Calculated properties

Within GGA-PBEsol, AlBr₄Cl₂Cs₂In [I4/mmm, tetragonal] is found to have a lattice parameter a of 7.904 Å, a c of 10.56 Å, a mass per unit volume of 4.016 g/cc, an average nearest-neighbor distance of 2.771 Å and a shortest interatomic distance of 2.300 Å.
Bi on the Ti site (BiTi) in strontium titanium oxide (SrTiO₃) [Pm, monoclinic] (substituted fraction x = 1/6) was studied in GGA-PBE, where its lattice parameter a equals 4.078 Å, its unit-cell parameter b equals 3.989 Å, its c equals 4.038 Å, its ⟨dNN⟩ (dopant site, 6-fold coordination) equals 2.178 Å and its relative change in volume per atom equals 6.616 %.
O on the N site (ON) (site 1 of 2) in C₂Hf₅N₃ [C2/m, monoclinic] (substituted fraction x = 1/9) was studied in GGA-PBE, where its lattice parameter a equals 10.76 Å, its unit-cell parameter b equals 3.243 Å, its c equals 7.941 Å, its ⟨dNN⟩ (dopant site, 6-fold coordination) equals 2.364 Å and its relative change in volume per atom equals 0.151 %.
Mo₅W [P2/m, monoclinic] was studied in GGA-PBEsol, where its lattice parameter a equals 2.715 Å, its unit-cell parameter b equals 4.438 Å, its c equals 7.668 Å, its mass per unit volume equals 11.93 g/cc, its average nearest-neighbor distance equals 2.709 Å and its conventional unit cell angle β equals 90.07 °.
Within GGA-PBEsol, ordered Ga₀.₅Al₀.₅P [P3m1, trigonal] is found to have a lattice parameter a of 3.847 Å, a c of 6.333 Å, a mass per unit volume of 3.245 g/cc, an average nearest-neighbor distance of 2.360 Å and an average distance d_avg from Ga to the 4 nearest atoms of 2.361 Å.
Si₅Sn [P2₁/m, monoclinic] was studied in r²SCAN, where its lattice parameter a equals 5.624 Å, its unit-cell parameter b equals 3.970 Å and its c equals 11.94 Å.
rhombohedral graphite (carbon) [R3̄m, rhombohedral] (with -0.75% equibiaxial strain applied parallel to (0001)) was studied in rev-vdW-DF2, where its lattice parameter a equals 2.447 Å and its c equals 9.904 Å. When unstrained C (graphite, rhombohedral (β), R-3m) is measured, a = 2.46, c = 10.1 Å.
alpha-cristobalite silicon(IV) oxide was studied in GGA-PBEsol, where its lattice parameter a equals 5.016 Å, its c equals 6.980 Å, its mass per unit volume equals 2.272 g/cc, its average nearest-neighbor distance equals 1.630 Å and its shortest interatomic distance equals 1.630 Å. In experiments on it, a = 4.978, c = 6.948 Å (single crystal, single-crystal X-ray diffraction) and the density is 2.3 g/cm³ (cristobalite, listed as specific gravity).
Sr substituting for La (site 2 of 2) in LiLa4AuO8 [Cmmm] (1 in 8) was studied in GGA-PBEsol, where its lattice parameter a equals 5.705 Å, its unit-cell parameter b equals 12.44 Å, its c equals 5.707 Å, its ⟨dNN⟩ (dopant site, 4-fold coordination) equals 2.464 Å and its relative change in volume per atom equals 0.658 %.
AsIn₃Sb₂ [I4̄m2, tetragonal] was studied in GGA-PBE, where its lattice parameter a equals 4.596 Å, its c equals 19.41 Å, its mass per unit volume equals 5.372 g/cc, its average nearest-neighbor distance equals 2.791 Å and its shortest interatomic distance equals 2.731 Å.
Sb₂SnTe₄ [R3̄m, rhombohedral] was studied in rev-vdW-DF2, where its lattice parameter a equals 4.372 Å, its c equals 41.34 Å, its mass per unit volume equals 6.352 g/cc, its average nearest-neighbor distance equals 3.086 Å and its mean spacing of neighbouring layers equals 13.78 Å. As measured, it has a = 4.296, c = 41.542 Å (powder X-ray diffraction at room temperature) and a density of 6.493 g/cm³ (trigonal, calculated from lattice parameters).
Within r²SCAN, H on the O site (HO) in CsO₆Os₂ [I4₁/amd, tetragonal] (substituted fraction x = 1/24) is found to have a lattice parameter a of 7.170 Å, a c of 10.13 Å, a ⟨dNN⟩ (dopant site, 2-fold coordination) of 1.877 Å and a relative change in volume per atom of -0.378 %.
Within r²SCAN, Ga2Al2N3Sb [Pm] is found to have a lattice parameter a of 4.525 Å, a unit-cell parameter b of 3.191 Å and a c of 8.235 Å.
Within GGA-PBE, Sb on the Sn site (SbSn) (site 2 of 2) in ordered Sn₀.₅Si₀.₅O₂ [P2, monoclinic] (substituted fraction x = 1/6) is found to have a lattice parameter a of 5.864 Å, a unit-cell parameter b of 5.102 Å, a c of 9.571 Å, a ⟨dNN⟩ (dopant site, 4-fold coordination) of 1.964 Å and a relative change in volume per atom of 0.120 %.
Within GGA-PBEsol, Cu on the Zn site (CuZn) (next to 4 Se) in CdS₂Se₂Zn₃ [Cm, monoclinic] (+2.4% biaxial strain in the (112̄0) plane (indexed on the ordered cell), 1 in 12) is found to have a lattice parameter a of 7.026 Å, a unit-cell parameter b of 3.850 Å, a c of 13.52 Å, a ⟨dNN⟩ (dopant site, 4-fold coordination) of 2.400 Å and a relative change in volume per atom of -1.008 %.
FeAu7 [I4/mmm] was studied in GGA-PBEsol, where its lattice parameter a equals 5.666 Å and its c equals 8.249 Å.